DFT results

LaGeSi (I-4m2) / anisotropic Eliashberg theory in PBEsol / superconducting temperature by anisotropic Eliashberg theory 4.4 K
rocksalt LuBi (Fm-3m) / anisotropic Eliashberg theory in PBEsol / superconducting temperature by anisotropic Eliashberg theory 0.0 K
Y2HfN3 (Immm) / anisotropic Eliashberg theory in PBEsol / superconducting temperature by anisotropic Eliashberg theory 0.3 K
LiCu2Sn (P63/mmc) / anisotropic Eliashberg theory in PBEsol / superconducting temperature by anisotropic Eliashberg theory 0.0 K
YAlC (Cmcm) / anisotropic Eliashberg theory in PBEsol / superconducting temperature by anisotropic Eliashberg theory 0.0 K
HfZr3 (Pm-3m) / anisotropic Eliashberg theory in PBEsol / superconducting temperature by anisotropic Eliashberg theory 11.1 K
YAgBi2 (P4/nmm) / anisotropic Eliashberg theory in PBEsol / superconducting temperature by anisotropic Eliashberg theory 0.0 K
B20 AuBe / anisotropic Eliashberg theory in PBEsol / superconducting temperature by anisotropic Eliashberg theory 3.5 K [lab value: superconducting temperature = 3.2 K (by electrical resistivity, on a polycrystal)]
RbBi2 (Fd-3m) / anisotropic Eliashberg theory in PBEsol / superconducting temperature by anisotropic Eliashberg theory 3.5 K [lab value: superconducting temperature = 4.25 K]
half-Heusler MgPtSb / anisotropic Eliashberg theory in PBEsol / superconducting temperature by anisotropic Eliashberg theory 0.2 K
Au5Cd (R32) / anisotropic Eliashberg theory in PBEsol / superconducting temperature by anisotropic Eliashberg theory 0.0 K
Lu2TaMoC4 (R-3m) / anisotropic Eliashberg theory in PBEsol / superconducting temperature by anisotropic Eliashberg theory 13.1 K
Ag5AlO2 (P-3m1) / anisotropic Eliashberg theory in PBEsol / superconducting temperature by anisotropic Eliashberg theory 0.0 K
Y2NbRu3 (Cmmm) / anisotropic Eliashberg theory in PBEsol / superconducting temperature by anisotropic Eliashberg theory 0.0 K
CoSn-type NiIn / anisotropic Eliashberg theory in PBEsol / superconducting temperature by anisotropic Eliashberg theory 0.0 K
LaRh4Al6 (P-6m2) / anisotropic Eliashberg theory in PBEsol / superconducting temperature by anisotropic Eliashberg theory 0.3 K